{"compound": "ordered Sn0.5625Si0.4375", "space_group": "P3m1, #156", "method": "GFN1-xTB (tight binding)", "volume [Å³/atom]": 28.2}
{"compound": "PdMg2Sr", "space_group": "Cmcm, #63", "method": "hybrid DFT (HSE06)", "volume [Å³/atom]": 25.6}
{"compound": "3R-CuYO2", "system": "biaxially strained by +2% in the (0001) plane", "method": "PET-OMAD-S+D3(BJ) (machine-learned potential)", "volume [Å³/atom]": 15.2}
{"compound": "Y4RuNi3", "space_group": "I4/mmm", "method": "SevenNet-0 (machine-learned potential)", "volume [Å³/atom]": 19.6}
{"compound": "AsSO", "space_group": "I4/mmm, #139", "method": "SevenNet-0 (machine-learned potential)", "volume [Å³/atom]": 15.5}
{"compound": "In3Al3P2N3Sb", "space_group": "Pmm2, #25", "system": "biaxially strained by -0.5% in the (100) plane", "method": "DFT (r2SCAN)", "volume [Å³/atom]": 18.2}
{"compound": "Zr2PdAu3Al2", "space_group": "P3m1", "method": "r²SCAN+rVV10", "volume [Å³/atom]": 17.9}
{"compound": "Pt2MnHf", "space_group": "P4/mmm, #123", "method": "SCAN+rVV10", "volume [Å³/atom]": 15.1}
{"compound": "ordered Cd0.25Hg0.75S0.25Te0.75", "space_group": "Pmm2, #25", "method": "PET-OMAD-S (machine-learned potential)", "volume [Å³/atom]": 31.9}
{"compound": "PtTaSe2Te2", "space_group": "P-3m1, #164", "method": "rVV10", "volume [Å³/atom]": 25.3}
{"compound": "LuN2", "space_group": "Fm-3m, #225", "method": "hybrid DFT (HSE06)", "volume [Å³/atom]": 12.9}
{"compound": "AlCo6Ni", "space_group": "P4/mmm, #123", "method": "r²SCAN+rVV10", "volume [Å³/atom]": 11.0}
{"compound": "TlZnAgPd", "space_group": "F-43m, #216", "method": "r²SCAN+SOC", "volume [Å³/atom]": 17.3}
{"compound": "Sn2HfS2Se4", "space_group": "Cm, #8", "system": "uniaxially strained by +0.8% along [010]", "method": "HSE06+D3", "volume [Å³/atom]": 25.7}
{"compound": "C4H4Cl2", "space_group": "P-1, #2", "method": "rVV10", "volume [Å³/atom]": 12.9}
{"compound": "Zn7S3Se4", "space_group": "Imm2, #44", "system": "biaxially strained by +1% in the (001) plane", "method": "Stillinger-Weber (force field)", "volume [Å³/atom]": 21.7}
{"compound": "Sc4GeAsTe2", "space_group": "P2/m", "method": "vdW-DF-cx", "volume [Å³/atom]": 22.5}
{"compound": "zirconium monotelluride", "space_group": "P-6m2, #187", "system": "uniaxially strained by +3% along [1-100]", "method": "DFT-PBEsol", "volume [Å³/atom]": 23.7, "experimental value": "unstrained ZrTe (P-6m2): volume 23.68 Å³/atom (diffraction)"}
{"compound": "W2TaS4Se2", "space_group": "P3m1, #156", "system": "biaxially strained by +2.25% in the (0001) plane", "method": "r²SCAN+D3(BJ)", "volume [Å³/atom]": 20.6}
{"compound": "VNbK2S4", "space_group": "P-6m2, #187", "method": "DFT (LDA)", "volume [Å³/atom]": 18.1}
{"compound": "scheelite-type zirconium orthogermanate", "system": "biaxially strained by -1.5% in the (001) plane", "method": "hybrid DFT (HSE06)", "volume [Å³/atom]": 10.2, "experimental value": "unstrained ZrGeO4 (I41/a): volume 10.41 Å³/atom (diffraction)"}
{"compound": "Nb15Ti", "space_group": "Pm-3m, #221", "system": "biaxially strained by +1.6% in the (110) plane", "method": "DFT-PBEsol", "volume [Å³/atom]": 17.6}
{"compound": "SnAlPd", "space_group": "R3m, #160", "method": "DFT-PBEsol", "volume [Å³/atom]": 18.3}
{"compound": "Al2ScN3", "space_group": "Amm2, #38", "method": "DFT (r2SCAN)", "volume [Å³/atom]": 11.0}